First-principles data

With DD-r²SCANH with spin-orbit coupling, we obtain for Cs4GeI3Br3 (R3c, No. 161) a calculated band gap of 5.29 eV.
With HSE06, we obtain for BaCuSeF (P4/nmm, No. 129) a calculated band gap of 2.61 eV. As measured, it has an optical gap of 3.0 eV (at about 300 K).
Calculations on CuAlSn2P4 (I-42m, No. 121) with HSE06 yield a calculated band gap of 1.14 eV.
Calculations on CaGaF5 (C2/c, No. 15) with r²SCAN+rVV10 yield a calculated band gap of 6.96 eV.
Calculations on NaSnN (P63mc) with an optimally tuned hybrid with spin-orbit coupling yield a calculated band gap of 1.75 eV.
With G0W0 with spin-orbit coupling, we obtain for Rb2SiTe3 (C2/m, No. 12) a calculated band gap of 2.35 eV.
Calculations on P4O7S (Cm, No. 8) with HSE06 yield a calculated band gap of 5.17 eV.
Calculations on ReRhPt (I4mm, No. 107) with r²SCAN yield a calculated band gap of 0.00 eV.
With r²SCAN, we obtain for HgIn3 (Pm-3m, No. 221) a calculated band gap of 0.00 eV.
With HSE06, we obtain for half-Heusler ZrRhBi a calculated band gap of 1.35 eV.
With r²SCAN+rVV10, we obtain for Cs6CdTe4 (P63mc, No. 186) a calculated band gap of 1.84 eV.
With r²SCAN, we obtain for BaIn2 (Imma) a calculated band gap of 0.00 eV.